Calculated properties

* La2CuIrO6 (space group P-1): r²SCAN+rVV10 volume 12.2 Å³ per atom
* NaGaCl4 (space group P2_12_12_1): r²SCAN+rVV10 volume 24.9 Å³ per atom
* Ba2TaO3N (space group Cmcm), no spin: PBE volume 16.6 Å³ per atom
* U2Si (space group Pnma): r²SCAN volume 20.3 Å³ per atom
* PbSiF6 (space group I-4): PBE volume 15.5 Å³ per atom
* BaLaCrO4 (space group Cmc2_1): r²SCAN+U volume 14.2 Å³ per atom
* LaIr2B2 (space group Fddd): PBE volume 15.5 Å³ per atom
* cubic TlCrF3: r²SCAN volume 14.7 Å³ per atom
* K2LiScP2 (space group Pccm): HSEsol volume 24.8 Å³ per atom
* ordered Cs0.75Rb0.25 (space group R-3m): r²SCAN+rVV10 volume 111.3 Å³ per atom
* Pd2Se3S (space group P-1): r²SCAN+rVV10 volume 21.2 Å³ per atom
* ThMnPdGe2 (space group I-4m2): r²SCAN volume 18.9 Å³ per atom
* monoclinic Cu2SiS3: PBE volume 17.9 Å³ per atom
* CsInTe2 (space group I4/mcm): r²SCAN volume 40.6 Å³ per atom [expt.: CsInTe2 (C2/c): volume = 42.56 Å³/atom (293 K, diffraction)]
* ScFeGa4Al (space group P4/mmm): r²SCAN volume 16.2 Å³ per atom
* Ba2HoAuO6 (space group Fm-3m): PBE volume 15.0 Å³ per atom